Sr$_{6}$Nb$_{2}$O$_{11}$ (space group #1)
functional: G0W0 with spin-orbit coupling
calculated E$_{gap}$: 5.68 eV

ordered Hf$_{0.5}$Zr$_{0.5}$O$_{2}$ (space group #4)
functional: HSE06 hybrid DFT
calculated E$_{gap}$: 5.73 eV

cobalt metaborate (space group #15)
functional: r²SCANh
calculated E$_{gap}$: 3.20 eV

Tb2PbTe (space group R-3m)
functional: r2SCAN meta-GGA
remark: 4f levels left out
calculated E$_{gap}$: 0.00 eV

Cd$_{24}$Be$_{7}$SnSe$_{32}$ (space group #215)
functional: HSE06 hybrid DFT
calculated E$_{gap}$: 1.08 eV

NbVO$_{5}$ (space group #62)
functional: HSE06 hybrid DFT
calculated E$_{gap}$: 3.27 eV

Nd$_{5}$ErS$_{8}$ (space group #82)
functional: r²SCAN+rVV10
remark: 4f levels left out
calculated E$_{gap}$: 0.00 eV

BaBi2Nb2O9 (space group Fmm2)
functional: HSE06 hybrid DFT
calculated E$_{gap}$: 3.82 eV
measured: BaBi2Nb2O9 (I4/mmm): band gap 3.3 eV (powder, UV-visible absorption edge)